{"compound": "2H-silver aluminum oxide", "method": "PET-OMat-S+D3(BJ) (machine-learned potential)", "average κL at 300 K [W/(m·K)]": 44.33, "lattice thermal conductivity κ⊥ (normal to c) at 300 K [W/(m·K)]": 47.75, "lattice thermal conductivity κL along c at 300 K [W/(m·K)]": 37.51, "Tr(κL)/3 at 300 K with zero isotopic mass variance [W/(m·K)]": 45.02}
{"compound": "Ga3Sr3SiGe2H3", "space_group": "R3", "method": "PBEsol", "volume [Å^3/atom]": 18.4}
{"compound": "Hg2ZnTe3", "space_group": "I-4m2", "method": "LDA", "volume [Å^3/atom]": 31.3}
{"compound": "ordered In0.5Al0.5P", "space_group": "P-4m2", "method": "LDA", "conduction-band effective mass [mₑ]": 0.34}
{"compound": "aluminum nitride", "space_group": "F-43m", "method": "LDA", "volume [Å^3/atom]": 10.3, "expt.": "AlN (P63mc): volume 10.43 Å³/atom (diffraction)"}
{"compound": "Ge5Si", "space_group": "P3m1", "method": "r²SCAN+rVV10", "volume [Å^3/atom]": 22.2}
{"compound": "B2 PdMg", "method": "revPBE", "density of electronic states g(E) within roughly 0.2 eV on either side of the Fermi level [states/eV per atom]": 0.446, "average vF [10⁵ m/s]": 7.928, "Drude ħω_p (rms average over x, y and z) [eV]": 7.603, "direction-averaged ρλ [10⁻¹⁶ Ω m²]": 8.120}
{"compound": "ordered Sc0.5Ga0.5N", "space_group": "P3m1", "system": "at 15 gigapascals", "method": "PBEsol", "computed direct gap Eg,dir [eV]": 2.189}
{"compound": "layered LCO", "system": "+1.5% biaxial strain parallel to (0001), zero out-of-plane strain", "method": "PBEsol", "energy difference ΔE with respect to the unstrained lattice [meV atom⁻¹]": 4.716, "mean in-plane stress σ∥ (positive = tensile) [GPa]": 6.816}
{"compound": "Al3P2As", "space_group": "P3m1", "method": "PET-OMAD-S (machine-learned potential)", "K0 [GPa]": 78}
{"compound": "B2 ScCu", "space_group": "Pm-3m", "method": "PBE", "density of electronic states g(E) within roughly 0.2 eV on either side of the Fermi level [states/eV per atom]": 0.686, "average vF [10⁵ m/s]": 4.858}
{"compound": "thallium bismuth sulfide", "space_group": "R-3m", "system": "at 2 gigapascals", "method": "PET-OMAD-S (machine-learned potential)", "K0 [GPa]": 51, "expt.": "TlBiS2 (R-3m): bulk modulus 37.65 GPa (powder, equation of state under pressure)"}
{"compound": "ZnBeSeTe", "space_group": "R3m", "method": "PBEsol", "volume [Å^3/atom]": 22.2}
{"compound": "fcc elemental silver", "method": "PET-OMAD-S (machine-learned potential)", "volume [Å^3/atom]": 16.6, "expt.": "volume 16.87 Å³/atom (diffraction)"}
{"compound": "WVC", "space_group": "I-4m2", "method": "r²SCAN", "bulk resistivity × MFP, c direction [10⁻¹⁶ Ω m²]": 31.28}
{"compound": "rutile ZnF2", "space_group": "P42/mnm", "system": "+3% biaxial strain in the (001) plane", "method": "PBEsol", "remark": "without LO-TO splitting", "ω_max(Γ) [cm^-1]": 476, "expt.": "unstrained ZnF2 (P42/mnm): highest zone-centre phonon 522 cm⁻¹ (polarized Raman scattering at room temperature)"}